First-principles data

Within DFT-PBEsol, Nb₃Co₈Ni (P3m1) (at 12 GPa) is found to have a theoretical band gap E_g of 0.00 eV.
Within hybrid DFT (HSE06), CdMoN2 (P63mc) (on the lattice of ZnMoN2) (remark: doubtful) is found to have a theoretical band gap E_g of 0.29 eV.
MgHF (Pmn21) was studied in hybrid DFT (HSE06), where its theoretical band gap E_g equals 6.04 eV.
Within hybrid DFT (HSE06), tetragonal lanthanum oxyfluoride (P4/nmm) is found to have a theoretical band gap E_g of 6.41 eV.
Within MVS, PdGa₂Br₄Cl₂ (I4/mmm) (remark: doubtful: the gap is so narrow that the bands may be crossed or inverted) is found to have a theoretical band gap E_g of 0.11 eV.
Within r2SCAN+D3(BJ), NbPt₃S₄Se₄ (P6̄m2) is found to have a theoretical band gap E_g of 0.00 eV.
AuBi (P63/mmc) was studied in WC+SOC, where its theoretical band gap E_g equals 0.00 eV.
Sr₂ScIn₃O₈ (R3̄m) was studied in DD-r2SCANH, where its theoretical band gap E_g equals 4.69 eV.
Within hybrid DFT (HSE06), Cs3FeS4 (I4/mmm) (remark: not the ground state; doubtful: two programs disagree under PBEsol) is found to have a theoretical band gap E_g of 0.74 eV.
Within DFT-PBEsol, FeCu₃Ni₃ (R3m) is found to have a theoretical band gap E_g of 0.00 eV.
NbSnPtSe₆ (R3) (at 1 GPa) was studied in MVS, where its theoretical band gap E_g equals 0.00 eV.
Within DFT-PBEsol, Nd₂InNO₃ (I4mm) is found to have a theoretical band gap E_g of 0.17 eV.
Within HISS, Au₃Ni₅ (I4̄m2) (no spin) is found to have a theoretical band gap E_g of 0.00 eV.
NaLuO₂ (I4₁/amd) was studied in Hartree-Fock, where its theoretical band gap E_g equals 14.27 eV.
Zr6In2N (P4/mmm) (+1% uniaxial strain along [110], other dimensions held) was studied in DFT (r2SCAN), where its theoretical band gap E_g equals 0.00 eV.
Within hybrid DFT (HSE06), Hg₄Zn₄SeSTe₆ (P1) (+1.2% biaxial strain in the (001) plane) is found to have a theoretical band gap E_g of 0.59 eV.
mercury telluride (P3₂21) (-3.6% uniaxial strain along [0001]) was studied in HSE03, where its theoretical band gap E_g equals 1.14 eV. Experimentally, unstrained HgTe (F-43m) has a band gap of 0 eV (a semimetal, at an unstated temperature).
Mg₄La₂AuAg (Amm2) (Amm2 order with 67% unlike pairs) was studied in hybrid DFT (HSE06), where its theoretical band gap E_g equals 0.00 eV.
Within N12, MnMoAs₂ (Pmn2₁) (spins up-up-down-down) is found to have a theoretical band gap E_g of 0.00 eV.
PdSiS2Se (C2/m) was studied in OFR2, where its theoretical band gap E_g equals 1.06 eV.
rhombohedral lanthanum ferrite (-2% uniaxial strain along [11-20]) was studied in hybrid DFT (HSE06) (remark: doubtful), where its theoretical band gap E_g equals 1.85 eV.
Au₂ScInS₄ (P222₁) (on the lattice of Ag2ScInS4) was studied in DFT (r2SCAN), where its theoretical band gap E_g equals 1.39 eV.
KCu₄S₃ (P4/mmm) was studied in HSE03, where its theoretical band gap E_g equals 0.00 eV. Measurements on it find a band gap of 0 eV (metallic, no gap).
Within HSE06+D3(BJ), C₆Al₂Cl₁₀N₂Se₄ (P1̄) is found to have a theoretical band gap E_g of 1.17 eV.